titanium gallium germanide (Ti2GaGe3) (space group Amm2), +0.8% biaxial strain in the (001) plane by HSEsol => calculated band gap 0.00 eV
La2CoNiO6 (space group R-3), +2.4% shear strain between [11-20] and [1-100] by HSE06 => calculated band gap 1.09 eV
Ti-Nb-V-W compound TiNbVW (space group F-43m), +1.5% biaxial strain in the (001) plane, other dimensions held by HSE06 => calculated band gap 0.00 eV
molybdenum chloride (MoCl6) (space group P-31m), at 1 GPa by LDA => calculated band gap 0.62 eV
ordered FeSn0.5Si0.5 (space group Immm) by HSE06 => calculated band gap 0.00 eV
ordered InP0.8Sb0.2 (space group Imm2), -3.6% biaxial strain in the (100) plane by r2SCAN+D3(BJ)-ATM+SOC => calculated band gap 0.71 eV
Ta-W compound Ta3W (space group Immm) by HSE06 => calculated band gap 0.00 eV
KCuS (space group P-6m2) by HSE06 => calculated band gap 1.60 eV
ordered Ti0.25Zr0.75 (space group Pm-3m) by PBEsol+DMFT => calculated band gap 0.00 eV; vs measured: Ti0.25Zr0.75 (alloy, α (hcp), P63/mmc): band gap 0 eV (a metal, no gap)
BaZrO3 (space group P63/mmc) by optB86b-vdW => calculated band gap 3.22 eV; vs measured: BaZrO3 (Pm-3m): band gap 4.97 eV (powder, 295 K, diffuse reflectance)
Al2 C1 O1 (space group P-4m2) by SCAN+rVV10 => calculated band gap 1.36 eV
FeAsTe (space group P21/c) by HISS => calculated band gap 1.81 eV
calcium magnesium titanium oxide (CaMgTi4O8) (space group Amm2) by LDA => calculated band gap 0.00 eV
epsilon-InSe (space group P-6m2) by r2SCANh => calculated band gap 1.29 eV; vs measured: band gap 1.31 eV (4 K, near-band-edge photoluminescence peak)
Nb-W compound Nb3W2 (space group Fmmm) by r²SCAN => calculated band gap 0.00 eV
B2 RhAl, +1% uniaxial strain along [110] by r²SCAN => calculated band gap 0.00 eV